First-principles data

formula; symmetry; case; theory; remark; highest zone-center phonon frequency [cm-1]; experiment
zinc-blende AlP; -; -; RPBE+D3; without LO-TO splitting; 434; zone-centre TO phonon = 54.6 meV (300 K)
VBO3; R-3c; in the CrBO3 lattice; MACE-MPA-0 (machine-learned potential); without LO-TO splitting; 1094; -
cubic SrTiO3; Pm-3m; -2% biaxial strain in the (111) plane; DFT (PBEsol); without LO-TO splitting; 584; unstrained SrTiO3 (cubic perovskite, Pm-3m): highest zone-centre phonon = 546 cm⁻¹ (earlier experimental reports)
SnGe2C; P-6m2; -; PW91; without LO-TO splitting; 598; -
Li3VTe4; Pm-3m; -; PET-OMat-S (machine-learned potential); without LO-TO splitting; 261; -
Li2O; Fm-3m; biaxially strained by +1.2% in the (110) plane; DFT (r2SCAN); "doubtful; without LO-TO splitting"; 619; unstrained Li2O (antifluorite, Fm-3m): highest zone-centre phonon = 520 cm⁻¹ (powder, Raman spectroscopy)
ZrNbCN; P4/mmm; -1.5% uniaxial strain along [001], other dimensions held; vdW-DF-cx; without LO-TO splitting; 599; -
MnNiP2; P-3m1; -; PET-OMat-S (machine-learned potential); without LO-TO splitting; 334; -
1T-HfSe2; -; -; DFT (LDA); without LO-TO splitting; 220; -
ordered Zn2Sn0.5Si0.5O4; I-4; -; MACE-MPA-0 (machine-learned potential); without LO-TO splitting; 809; -
beta-InSe; P63/mmc; biaxially strained by -0.8% in the (0001) plane; MACE-MPA-0+D3(BJ) (machine-learned potential); without LO-TO splitting; 226; unstrained InSe (P63/mmc): highest zone-centre phonon = 227 cm⁻¹ (micro-Raman at room temperature)
TaWMo2P4; P-6m2; -; SevenNet-l3i5 (machine-learned potential); without LO-TO splitting; 461; -
HgSb3; Pm-3m; -; PET-OMAD-S (machine-learned potential); without LO-TO splitting; 97; -
LaBi; Fm-3m; -; DFT (PBE); without LO-TO splitting; 106; -
ordered MgSe0.25Te0.75; P-4m2; -; DFT (PBE); without LO-TO splitting; 296; -
moncheite (PtTe2); -; -; DFT (PBEsol); without LO-TO splitting; 175; -
Ac2ZnHg; Fm-3m; -; DFT (PBEsol); without LO-TO splitting; 88; -
Pb4HgSe5; I4/mmm; -; PET-OMat-S (machine-learned potential); without LO-TO splitting; 151; -
NaInCl4; P3m1; -; DFT (LDA); "doubtful; without LO-TO splitting"; 259; -
Sn; P63/mmc; -; DFT (LDA); without LO-TO splitting; 197; Sn (β-Sn, I41/amd): highest zone-centre phonon = 132.5 cm⁻¹ (Γ5 mode, neutron scattering)
KLuIrO4; I4mm; -; SevenNet-l3i5 (machine-learned potential); without LO-TO splitting; 667; -
ordered Sc0.5In0.5N; Pmn21; +0.8% [001] uniaxial strain; DFT (r2SCAN); without LO-TO splitting; 626; -
ordered Sn0.5Si0.5C; P-4m2; -; MACE-MPA-0 (machine-learned potential); without LO-TO splitting; 637; -
Mg2AsBr; R3m; -; DFT (PBE); without LO-TO splitting; 332; -
ordered Si0.5Sn0.5; P63mc; biaxially strained by +1% in the (0001) plane; CHGNet 0.3.0 (machine-learned potential); without LO-TO splitting; 314; -
Pb2BiNbO6; I4/m; -; SevenNet-l3i5 (machine-learned potential); without LO-TO splitting; 713; -
Ni3Fe3Sn2; P-6m2; -; MACE-MPA-0 (machine-learned potential); without LO-TO splitting; 219; -
NbRuCoAl; P4mm; -; DFT (r2SCAN); without LO-TO splitting; 386; -
Sr2RuPbO6; P4/mmm; -; MACE-MPA-0 (machine-learned potential); without LO-TO splitting; 725; -
YGaAl2N4; P3m1; -; DFT (PBE); without LO-TO splitting; 784; -
LaAlPAs; P3m1; -; DFT (LDA); without LO-TO splitting; 336; -
ordered Mg0.75Cd0.25; Pm-3m; uniaxial [001] strain of +2.4%, laterally clamped; DFT (PBEsol); without LO-TO splitting; 245; -